Ta2Co3Al (No. 123)
functional: vdW-DF-C09
DOS within ~0.2 eV of E_F: 0.897 states/eV per atom

6R-tantalum diselenide, (0001)-plane biaxial strain: +0.5%
functional: r2SCAN+D3(BJ)
volume: 22.1 Å^3/atom
measured: unstrained TaSe2 (P63/mmc): volume = 21.67 Å³/atom (diffraction)

YScAu2Pb2 (No. 156)
functional: PET-MAD-S 1.6 (machine-learned potential)
wavenumber of the lowest-lying optical phonon at the Brillouin zone centre (negative if imaginary): 49.17 1/cm

Fe6CN2 (No. 162)
functional: PBEsol
remark: doubtful
ΔH_f: -0.14 eV/atom